| formula | space group | system | method | remark | top zone-centre optical mode [cm⁻¹] | experiment |
|---|---|---|---|---|---|---|
| tetragonal Bi2 Cd1 Si1 | I-42d, no. 122 | - | r²SCAN | without LO-TO splitting | 298 | - |
| ZrTa2 | I4/mmm | +1.5% uniaxial strain along [001] | EAM (force field) | without LO-TO splitting | 179 | - |
| rhombohedral ordered Si$_{2.5}$Ge$_{0.5}$C$_2$ | R3m, no. 160 | - | PET-OMat-S (machine-learned potential) | without LO-TO splitting | 864 | - |
| MgCu2-type SrAl2 | Fd-3m | - | PET-OMat-S (machine-learned potential) | without LO-TO splitting | 271 | - |
| trigonal ordered Si$_{1.5}$Ge$_{0.5}$C | P3m1, no. 156 | - | PET-OMAD-S (machine-learned potential) | without LO-TO splitting | 846 | - |
| calcite-type CrBO$_3$ | - | - | GGA-PBEsol | without LO-TO splitting | 1244 | - |
| tetragonal Ni1 P4 Si3 | I-42m, no. 121 | at 2 GPa | GGA-PBE | without LO-TO splitting | 499 | - |
| tetragonal Ge1 O4 Zr1 | P-42$_1$m, no. 113 | - | MACE-MPA-0+D3(BJ) (machine-learned potential) | without LO-TO splitting | 767 | Ge1 O4 Zr1 (I41/a): highest zone-centre phonon 802 cm⁻¹ (powder, Raman spectroscopy) |
| matlockite-type BaFCl | - | - | AM05 | without LO-TO splitting | 286 | - |
| wurtzite GaAs | P63mc | on the lattice of AlAs | PBEsol+D3(BJ) | without LO-TO splitting | 274 | GaAs (P63mc): highest zone-centre phonon 267 cm⁻¹ (nanostructure, Raman scattering at room temperature) |
| orthorhombic ordered BaZr$_{0.5}$Ti$_{0.5}$O$_3$ | Amm2, no. 38 | constrained to the Pb$_2$ZrTiO$_6$ lattice | GGA-PBE | without LO-TO splitting | 725 | - |
| trigonal ordered In$_{0.5}$Ga$_{0.5}$Sb | P3m1, no. 156 | - | GGA-PBEsol | without LO-TO splitting | 204 | - |
| ZrHf3Si8 | Amm2 | - | SevenNet-l3i5 (machine-learned potential) | without LO-TO splitting | 411 | - |
| hexagonal Ba2 Cs1 I2 P1 | P-6m2, no. 187 | [0001], [11-20] shear strain component = +2.25% | PBE+D3 | without LO-TO splitting | 217 | - |
| As2 Se3 | - | atomically thin sheet, +1.6% uniaxial strain along the shortest lattice vector, other dimensions fixed | GGA-PBEsol | without LO-TO splitting | 289 | - |
| cubic Cr1 Cs1 Li1 O4 | F-43m, no. 216 | biaxial ε$_∥$ = -3%, (111) plane | PET-MAD-S 1.6 (machine-learned potential) | without LO-TO splitting | 952 | - |
| Ruddlesden-Popper Ba2SnO4 | I4/mmm | - | rigid-ion Morse (force field) | without LO-TO splitting | 681 | - |
| MnB2ZrO6 | R-3 | - | MACE-MPA-0 (machine-learned potential) | without LO-TO splitting | 1146 | - |
| TaW3S4Se4 | P3m1 | - | GFN1-xTB (tight binding) | without LO-TO splitting | 422 | - |
| trigonal O2 Sn1 | P3$_1$21, no. 152 | - | MACE-MPA-0 (machine-learned potential) | without LO-TO splitting | 664 | O2 Sn1 (rutile, P42/mnm): highest zone-centre phonon 779.5 cm⁻¹ (powder, 80 K, Raman spectroscopy) |
| hexagonal ordered Si$_{0.5}$Sn$_{0.5}$ | P6$_3$mc, no. 186 | +1% (0001) biaxial strain, out-of-plane dimension fixed | GFN1-xTB (tight binding) | without LO-TO splitting | 352 | - |
| cubic K1 Na1 Nb1 O6 Sb1 | F-43m, no. 216 | - | GGA-PBE | without LO-TO splitting | 850 | - |
| rhombohedral I2 Mg1 | R-3m, no. 166 | +3% (0001) biaxial strain, out-of-plane dimension fixed | PBE+D3(BJ) | without LO-TO splitting | 248 | - |
| tetragonal ordered Cs$_{0.5}$Li$_{0.5}$PbBr$_3$ | P4/mmm, no. 123 | - | PET-OMAD-S (machine-learned potential) | without LO-TO splitting | 165 | - |
| tetragonal Ge1 Mg2 O4 Zn1 | P4mm, no. 99 | constrained to the Mg$_2$CdZnO$_4$ lattice | GGA-PBEsol | without LO-TO splitting | 583 | - |
| hexagonal C3 Hf1 V4 | P6$_3$/mmc, no. 194 | - | PET-MAD-S 1.6 (machine-learned potential) | without LO-TO splitting | 698 | - |
| SnReS4 | P-6m2 | - | PBE+D3(BJ) | without LO-TO splitting | 397 | - |
| PbAlS2F | P4/mmm | +6.75% shear strain between [001] and [100] | GGA-PBEsol | without LO-TO splitting | 463 | - |
| CoAgZn2 | P4/mmm | - | PW91 | without LO-TO splitting | 224 | - |
| monoclinic Ge1 Nb1 O6 Si1 | P2, no. 3 | - | MACE-MPA-0 (machine-learned potential) | doubtful: it relaxed to a cell whose proportions differ from the given one's by over 8%; without LO-TO splitting | 933 | - |
| zinc-blende GaN | - | - | vdW-DF-C09 | without LO-TO splitting | 541 | highest zone-centre phonon 552 cm⁻¹ |
| AlP | P63/mmc | - | GFN1-xTB (tight binding) | doubtful: it relaxed to a cell whose proportions differ from the given one's by over 8%; without LO-TO splitting | 461 | - |